{"formula": "Li2Se", "sg": "Fm-3m", "case": "on the lattice of Li2S", "xc": "PBE", "directionally averaged hole effective mass (harmonic mean) [m_e]": 0.526}
{"formula": "beta1-trinickel silicide", "xc": "GFN1-xTB (tight binding)", "cell volume per atom [Å^3/atom]": 12.7}
{"formula": "ordered Ge0.25Si0.75", "sg": "P3m1", "case": "-0.8% biaxial strain in the (0001) plane", "xc": "PBEsol", "remark": "doubtful: the gap is so narrow that the bands may be inverted", "electron band mass [m_e]": 0.27}
{"formula": "ZrSiTe", "sg": "P4/nmm", "xc": "PET-OMAD-S (machine-learned potential)", "remark": "without LO-TO splitting", "ω_max(Γ) [cm-1]": 321}
{"formula": "HfZr2N3", "sg": "I4/mmm", "xc": "PET-OMAD-S (machine-learned potential)", "K0 [GPa]": 254}
{"formula": "Pt2Si", "sg": "I4/mmm", "case": "+1.5% uniaxial strain along [100]", "xc": "PBE", "cell volume per atom [Å^3/atom]": 15.9, "expt.": "unstrained Pt2Si (I4/mmm): volume = 15.49 Å³/atom (diffraction)"}
{"formula": "Ga4SbAs3", "sg": "P-43m", "xc": "PBE", "E_mix (ref. GaSb and GaAs, both F-43m) [meV atom⁻¹]": 22.49}
{"formula": "TiW2", "sg": "I4/mmm", "xc": "r2SCAN+rVV10", "cell volume per atom [Å^3/atom]": 15.9}